{"compound": "clinopyroxene ZnSiO3", "space_group": "C2/c", "system": "spin polarization neglected", "method": "r2SCAN+U", "volume per atom [Å³ per atom]": 11, "observed": "ZnSiO3 (C2/c): volume = 11.05 Å³/atom (diffraction)"}
{"compound": "CsBO2", "space_group": "I4/mcm", "method": "DFT (r2SCAN)", "volume per atom [Å³ per atom]": 21, "observed": "CsBO2 (R-3c): volume = 18.71 Å³/atom (diffraction)"}
{"compound": "Al2In3N5", "space_group": "P21", "method": "DFT (r2SCAN)", "formation energy per atom [eV per atom]": -0.7}
{"compound": "β-cristobalite SiO2", "space_group": "I-42d", "system": "(1 0 0) surface plane, different surface termination", "method": "DFT (r2SCAN)", "remark": "may be polar", "E_surf [J m-2]": 3.2, "observed": "SiO2 (phase not stated): mean surface energy = 0.307 J/m² (silica)"}
{"compound": "LaCo2Ir2B4", "space_group": "P-4", "method": "DFT (r2SCAN)", "shear modulus G [GPa]": 99, "E [GPa]": 257}
{"compound": "Mn2ZnSiS5", "space_group": "Pmn21", "method": "r2SCAN+rVV10", "formation energy per atom [eV per atom]": -0.9}
{"compound": "AuInMoS4", "space_group": "P-1", "method": "r2SCAN+rVV10", "volume per atom [Å³ per atom]": 22}
{"compound": "NiZn2O3", "space_group": "P-3m1", "method": "HSEsol", "remark": "the magnetic order is undecided", "net spin moment [μ_B/atom]": 0.0}
{"compound": "Ir2O3F", "space_group": "P-1", "method": "DFT (r2SCAN)", "density ρ [g/cm³]": 10.91, "E_compound − E_competing phases [meV per atom]": 137, "cohesive energy [eV per atom]": 4.86, "D(EF) [per eV per atom]": 0.48}
{"compound": "Zn3MgO4", "space_group": "Cm", "method": "DFT (r2SCAN)", "compression modulus [GPa]": 143}
{"compound": "WGa3N5", "space_group": "P21", "method": "DFT (r2SCAN)", "E_compound − E_competing phases [meV per atom]": 129, "cohesive energy [eV per atom]": 4.96}
{"compound": "SO2", "space_group": "Aea2", "method": "hybrid DFT (HSE06)", "calculated VBM–CBM gap [eV]": 4.1}